Computed values

HSEsol run on CuNiV2O7 (space group Cc) finished: calculated band gap = 2.89 eV
GGA-PBEsol run on PbTe3 (space group P4/nmm), (100) surface, 11.2 Å film finished: calculated band gap = 0.00 eV
HSE run on WIrCo2, (010)-oriented slab, ~9 Å slab cut parallel to the {10-10} planes of the hexagonal parent structure finished: calculated band gap = 0.00 eV
mTASK run on YSc2N3 (space group P21/m), (100) surface, 11.3 Å film finished: calculated band gap = 1.53 eV
HISS run on Mg2ZnS2Se (space group Cmc21), (110) surface, 12.0 Å film finished: calculated band gap = 4.44 eV
r2SCAN+rVV10 run on Ir2NiCu2Al5 (space group Amm2) finished: calculated band gap = 0.00 eV
r2SCAN+SOC run on SrIn5(100) slab (space group Cmmm), 9.4 Å thick film finished: calculated band gap = 0.00 eV
HISS+SOC run on WNiAl(100) slab (space group Cmmm), 8.1 Å thick film finished: calculated band gap = 0.00 eV
HSE run on Pd6Zn2B(111) slab (space group Fm-3m), 18.3 Å thick film finished: calculated band gap = 0.00 eV
GGA-PBEsol run on Ti2MnIn (space group P4/mmm), (110) surface, 8.5 Å film finished: calculated band gap = 0.00 eV
r2SCAN+D3(BJ) run on Mo2SSeTe2 (space group Cm), atomically thin sheet, 3-layer stack finished: calculated band gap = 0.86 eV
r²SCAN run on ZrGa2Al3 (space group C2/c) finished: calculated band gap = 0.00 eV
HSE run on NaLiB12C2 (space group Pm) finished: calculated band gap = 2.35 eV
HSE run on LaScNi2Ga2 (space group P-3m1), (10-10) surface, 3.7 Å film finished: calculated band gap = 0.00 eV
HSE run on Ta2SnO6(110) slab (space group C2/m), 14.1 Å thick film (remark: doubtful: the cells may differ in a second way, such as a distortion that only some of them made, so their differences needn't come from the stated change) finished: calculated band gap = 3.65 eV
HISS run on Cu2GeS2Se(010) slab (space group Imm2), 5.6 Å thick film finished: calculated band gap = 1.43 eV
HSE run on CuSbS2(110) slab (space group C2/c), 4.9 Å thick film finished: calculated band gap = 1.30 eV [observed: bulk CuSbS2 (Pnma): band gap 1.5 eV (approximate)]
HSE run on TiTa6W5 (space group Immm) finished: calculated band gap = 0.00 eV
r²SCAN run on CaIr2O6 (space group P-31m), (10-11) surface, 9.9 Å film (remark: doubtful) finished: calculated band gap = 0.18 eV
GGA-PBEsol run on LaZr2Ga2(100) slab (space group I4/mmm), 4.3 Å thick film finished: calculated band gap = 0.00 eV
HSE run on ScNi2P2(100) slab (space group I4/mmm), 3.7 Å thick film finished: calculated band gap = 0.00 eV
HSE run on ScInSnF6 (space group P3) finished: calculated band gap = 4.29 eV
HSE12s run on Ba5Zn4Ga(110) slab (space group P4/mmm), 11.3 Å thick film finished: calculated band gap = 0.00 eV
HSE run on CuHfNS (space group R-3m) finished: calculated band gap = 1.86 eV
HLE16 run on Fr2Tl3I5 (space group C2/m) finished: calculated band gap = 4.29 eV
HSE run on ordered Si0.5Sn0.5(11-20) slab (space group P63mc), H-terminated 6.3 Å slab finished: calculated band gap = 2.62 eV
HSE run on LaYAuZn (space group P4mm), (110) surface, 7.7 Å film finished: calculated band gap = 0.00 eV
HSEsol run on Rb2RuCl5Br(100) slab (space group I4mm), 7.0 Å thick film finished: calculated band gap = 1.64 eV
HSEsol run on CsNiI3(10-10) slab (space group P63/mmc), 13.7 Å thick film (remark: not the ground state) finished: calculated band gap = 2.40 eV [observed: bulk CsNiI3 (P63/mmc): optical gap 1.47 eV (powder, diffuse reflectance)]
r²SCAN run on V4N3 (space group I4/mmm) finished: calculated band gap = 0.00 eV
r²SCAN run on YAgAl(11-20) slab (space group P-6m2), 4.6 Å thick film finished: calculated band gap = 0.00 eV
HSE run on LaY5Bi6 (space group C2/m), (010) surface, 20.0 Å film finished: calculated band gap = 0.00 eV